First-principles data

At the r2SCAN+rVV10 level, Sc5AsTe5 [C2/m] shows an energy of formation of -1.45 eV per atom.
According to DFT-r2SCAN, Zr3Re2Ga [P-3m1] has an energy of formation of -0.41 eV per atom.
At the r2SCAN+rVV10 level, Tl4As2S5 [Cm] shows an energy of formation of -0.34 eV per atom.
At the r2SCAN+rVV10 level, Li2BaMg2Ge2 [R-3m] shows an energy of formation of -0.51 eV per atom.
According to DFT-r2SCAN, ZnH3CPO4 [R-3] has an energy of formation of -1.30 eV per atom.
At the DFT-HSE06 level, MgCd4Se5 [P3m1] shows an energy of formation of -0.89 eV per atom.
At the DFT-r2SCAN level, MgZn4Te5 [I-4] shows an energy of formation of -0.66 eV per atom.
At the r2SCAN+rVV10 level, Bi2In2Te5 [P-3m1] shows an energy of formation of -0.27 eV per atom.
At the r2SCAN+rVV10 level, TiTc2Sb [Fm-3m] shows an energy of formation of -0.43 eV per atom.
According to DFT-HSE06, ScGa(BO3)2 [R-3] has an energy of formation of -2.70 eV per atom.
According to DFT-r2SCAN, Hf6ON2 [P-31m] has an energy of formation of -1.56 eV per atom.
At the r2SCAN+rVV10 level, La5CoGa2 [Pbam] shows an energy of formation of -0.36 eV per atom.
According to DFT-HSE06, In2AsP [P-4m2] has an energy of formation of -0.34 eV per atom.
According to DFT-r2SCAN, calcium orthogermanate [P2_1/c] has an energy of formation of -2.76 eV per atom.
At the vdW-DF-cx level, α-ThSi2-type lanthanum disilicide [I4_1/amd] shows an energy of formation of -0.72 eV per atom. Experimentally, it has a formation enthalpy of -44.4 kcal/mol (298 K).
According to DFT-r2SCAN, Mg2ScO3 [Immm] has an energy of formation of -2.87 eV per atom.
At the DFT-r2SCAN level, Ba3Ge2B6O16 [P-1] shows an energy of formation of -2.67 eV per atom.
At the DFT-r2SCAN level, SrLaO2(O2) [Cm] shows an energy of formation of -2.53 eV per atom.
At the DFT-r2SCAN level, Zn5In2S8 [P2] shows an energy of formation of -0.89 eV per atom.
At the DFT-r2SCAN level, ZnIn2SnN4 [I-42m] shows an energy of formation of -0.07 eV per atom.
According to DFT-r2SCAN, Cu2BeSiTe4 [I-42m] has an energy of formation of -0.18 eV per atom.
According to DFT-r2SCAN, lanthanum stannate [P-1] has an energy of formation of -2.63 eV per atom. Experimentally, La2Sn2O7 (Fd-3m) has a formation enthalpy of -3091 kJ/mol (drop solution calorimetry with the oxides' enthalpies).
According to DFT-r2SCAN, Cu3VTe3Se [R3m] has an energy of formation of -0.37 eV per atom.
At the r2SCAN+rVV10 level, thallium gallium telluride [I4/mcm] shows an energy of formation of -0.44 eV per atom.
At the DFT-r2SCAN level, Ag2Ta4O11 [R-3c] shows an energy of formation of -2.60 eV per atom.
At the DFT-r2SCAN level, Zr5N2 [C2/m] shows an energy of formation of -1.16 eV per atom.
At the r2SCAN+rVV10 level, silver orthovanadate [C2/c] shows an energy of formation of -1.27 eV per atom.
At the DFT-r2SCAN level, Heusler Co2MnSi [Fm-3m] shows an energy of formation of -0.49 eV per atom. In the lab, Co2MnSi (Fm-3m) shows a formation enthalpy of -169 kJ/mol (at 298 K, by direct synthesis calorimetry).
At the DFT-r2SCAN level, BaNi5Ge3 [Cmcm] shows an energy of formation of -0.40 eV per atom.
According to DFT-r2SCAN, strontium orthogermanate [P2_1/c] has an energy of formation of -2.75 eV per atom.
According to r2SCAN+rVV10, BaIn2Ge2 [P-3m1] has an energy of formation of -0.45 eV per atom.
At the r2SCAN+rVV10 level, AgCuSnTe3 [Cc] shows an energy of formation of -0.13 eV per atom.